Simulation summary

DD-r2SCANH with spin-orbit coupling run on RbMo₂SbO₈ in P2/c, monoclinic finished: theoretical energy gap = 4.85 eV
DFT (r2SCAN) run on RhPdSi in P-62m finished: theoretical energy gap = 0.00 eV
hybrid DFT (HSE06) run on Cs₂PbO₃ in Cmcm, orthorhombic finished: theoretical energy gap = 2.92 eV
hybrid DFT (HSE06) run on (NO₂)BrF₆ (nitryl hexafluorobromate) in C2/m, monoclinic finished: theoretical energy gap = 4.01 eV
DFT (r2SCAN) run on CuGePS in Pca21 finished: theoretical energy gap = 0.63 eV
GW (G0W0 from r2SCAN) run on ZrGeTe₄ in Cmc2₁, orthorhombic, start: r²SCAN finished: theoretical energy gap = 0.78 eV; vs expt.: optical gap 0.5 eV (roughly, an indirect gap, at room temperature, from a Tauc plot, on bulk flakes)
hybrid DFT (HSE06) run on Mo₂Se₃S in P3m1, trigonal finished: theoretical energy gap = 1.22 eV
DD-r2SCANH with spin-orbit coupling run on Rb₃Nb(O₂)₄ (rubidium tetraperoxoniobate) in I4̄2m, tetragonal finished: theoretical energy gap = 7.03 eV